Formula & Symmetry & Case & expt. & Functional & Computed min. direct gap [eV] \\
\hline
Mg5HgSTe5 & #25 & - & - & TPSSh & 2.077 \\
Au2GeSe3 & #36 & +1.5% biaxial strain in the (100) plane & - & M06-SX & 2.085 \\
In2S3 & Cc & -3% uniaxial strain along [010] & unstrained In2S3 (β, I41/amd): smallest direct gap 2.03 eV (300 K, optical) & CAM-B3LYP & 5.394 \\
lead strontium calcium sulfide (Pb2SrCaS4) & #10 & - & - & GW (G₀W₀@HSE06) & 2.710 \\
α-N & #205 & -2.4% uniaxial strain along [110] & N2 (Pa-3): optical gap 8.5 eV (film, 6 K, VUV absorption) & DD-RSH-CAM & 15.03 \\
GeSe & #186 & - & GeSe (Pnma): smallest direct gap 1.15 eV (single crystal, room-temperature absorption) & HSE & 1.647 \\
α-Bi2SeO5 & - & - & - & HSE06+D3(BJ) & 4.134 \\
C6H18Cl4P2Si & #14 & at 0.5 GPa & - & HSE06+D3 & 5.636 \\
CH7B3O & P-1 & - & - & HSE06+D3(BJ) & 5.765 \\
zinc telluride (ZnTe) & #181 & - & ZnTe (F-43m): band gap 2.26 eV (bulk) & TASK & 1.546 \\
CaN6 & P21/m & - & - & HSE & 4.724 \\
In4SiO8 & #12 & - & - & HSE & 2.970 \\